Calculated properties

- Fe1 Nb3 (Fm-3m), fixed Nb₃Ru cell: HSE06 (remark: without LO-TO splitting) highest zone-center phonon 228 cm-1
- B5N3AsP (Amm2): PET-OMAD-S (machine-learned potential) volume 11 Å³/atom
- CrN₂ (chromium dinitride) (P6₃/mmc): optB88-vdW+U computed band gap 0.3 eV
- Al2 Au2 Se3 Te1 (C2), 6 GPa: r2SCAN computed smallest direct gap 1.828 eV
- A15 V3Au (Pm-3n): GW (G0W0@PBEsol) computed band gap 0.0 eV [experiment: band gap = 0 eV (A15, a metal, no gap)]
- MgGa₂Se₄ (magnesium gallium selenide) (P-42m): r2SCAN computed smallest direct gap 1.750 eV [experiment: MgGa2Se4 (defect chalcopyrite-like, tetragonal, I-4): band gap = 2.96 eV (powder, 300 K, UV-Vis-NIR diffuse reflectance)]
- vacancy-ordered double perovskite cesium hexachloroplatinate(IV) (Fm-3m), 1 GPa: HSE06@PBE computed band gap 3.3 eV [experiment: Cs2PtCl6 (Fm-3m) at ambient pressure: optical gap = 2.16 eV (powder)]
- Hg2 Mg1 Te4 Zn1 (P3m1), fixed CdHg₂ZnTe₄ cell: evGW0@r²SCAN computed smallest direct gap 0.838 eV